First-principles data

LuSeBr in Pmmn by r2SCAN+D4, averaged at 300 K => mean hole effective mass mh* 0.69 m0
LuRhSn in P6̄2m by r2SCAN+rVV10, from the Fermi surface => ⟨ħω_p⟩ 3.64 eV
BiAlSeCl₄ in I4̄ by DFT-HSE06 => calculated minimum vertical gap between the valence and conduction bands 3.43 eV
BaPt₂Al₂ in P4/nmm, wavelength: 633, thickness: 10 by PBEsol, from the optical spectrum => Drude plasma frequency 4.70 eV
KSn(SO4)F in P-1 by the Bethe-Salpeter equation (on r2SCAN's bands) => total oscillator strength density of the lowest-lying bright exciton 3.35 per nm³, exciton singlet–triplet splitting 767.3 meV, oscillator strength f of the lowest-energy bright exciton, maximized over light polarization 10.1 per nm³, BSE binding energy of the lowest singlet exciton 1.173 eV, energy separation from S1 to the first bright excitonic state 0.000 meV
YbAg₄ in Pnma by DFT-PBEsol => full-QHA αV/3 at 300 K (PBEsol) 26.0 ppm/°C, proportion of the expansion from γ > 0 modes offset by γ < 0 modes at 300 K in PBEsol 0.0 %
LiCuIn₂O₄ in P3̄m1 by DFT-HSE06 => calculated minimum vertical gap between the valence and conduction bands 2.84 eV
LiScTe₂ in R3̄m, temperature: 600, bands: hse06, carriers: electrons, doping: 19 by AMSET without the carriers' screening of phonons (r2SCAN's bands fitted to HSE06's, with spin-orbit coupling) => thermoelectric power from AMSET for 10¹⁹ electrons/cm³ at 600 K -414 uV/K
IrPS in Pca2₁, temperature: 300 by Boltzmann equation in r2SCAN => lattice thermal conductivity (κxx + κyy + κzz)/3 at 300 K in r2SCAN 51.5 W/(m·K)
Ir₃In₂S₂ in R3̄m by DFT-r2SCAN => volume 18 Å^3/atom
Ti₃N₂H₂ in R3̄m by DFT-r2SCAN => intrinsic resistivity at 300 K 17 μΩ-cm
CaNb2As2P in P-3m1 by DFT-PBE => volume 20 Å^3/atom
shandite (Ni₃Pb₂S₂) by DFT-r2SCAN => volume 18 Å^3/atom [experimental value: volume 17.51 Å³/atom (diffraction)]
NaBaLaCl₆ in P3 by a learned potential, quasi-harmonic to first order, on a structure that the potential relaxed and DFT didn't => direction-averaged linear CTE at 300 K (MLIP) 22.7 ppm/°C, thermodynamic Grüneisen parameter at 300 K computed with a machine-learned interatomic potential 1.66, constant-volume temperature derivative of pressure at 300 K from a machine-learned force field 2.58 MPa/K, MLIP-predicted coefficient of thermal expansion αa at 300 K 26.0 ppm/°C, linear thermal expansivity parallel to b at T = 300 K (machine-learned force field) 26.0 ppm/°C, αc (300 K, MLIP) 16.0 ppm/°C
cotunnite-type ThS₂ by DFT-r2SCAN => enthalpy of formation -2.3 eV/atom [experimental value: formation enthalpy -627 kJ/mol (orthorhombic)]
ZnWN₂ in P6₃/mmc by DFT-HSE06 => volume 10 Å^3/atom
Na₂₄BeTe₇F₁₂ in Amm2 by DFT-r2SCAN => fraction of the positive contribution to thermal expansion canceled by modes with negative Grüneisen parameters at 300 K (r2SCAN) 0.0 %, Eα² at 300 K (Young's modulus E, mean linear CTE α from r2SCAN) 62.5 J/(m³ K²)
BaAuPb₃ in C2/m by DFT-r2SCAN => volume 32 Å^3/atom
CsOH in Cmc2₁ by DFT-r2SCAN => enthalpy of formation -1.4 eV/atom [experimental value: CsOH (Cmcm): formation enthalpy -97.2 kcal/mol, or -1.41 eV/atom (298 K)]
Rb2P2S6 in Immm by r2SCAN+rVV10 => electron density-of-states effective mass 1.97 m0, electron effective mass in the lightest direction 0.61 m0, heaviest principal electron mass 2.82 m0, splitting between the lowest and next conduction bands at the conduction band minimum 1.22 eV, hole DOS mass 3.35 m0, mh* along the lightest direction 0.60 m0
ScPdZn in P6̄2m by DFT-r2SCAN => magnetic moment 0.0 μB/atom
K2Zn2SbP in Pmm2 by DFT-r2SCAN => crystallographic density Dx 3.59 g/cm^3, E_hull (compound itself excluded from the hull) 33 meV per atom, E_coh 2.29 eV/atom
Li₂ThN₂ in P3̄ by r2SCAN+rVV10 => electron density-of-states effective mass 3.60 m0, electron effective mass in the lightest direction 1.40 m0, heaviest principal electron mass 1.55 m0, splitting between the lowest and next conduction bands at the conduction band minimum 0.06 eV, hole DOS mass 1.04 m0, mh* along the lightest direction 0.95 m0
Ge₃F₈ in P1̄, spin polarisation off by DFT-r2SCAN => volume 14 Å^3/atom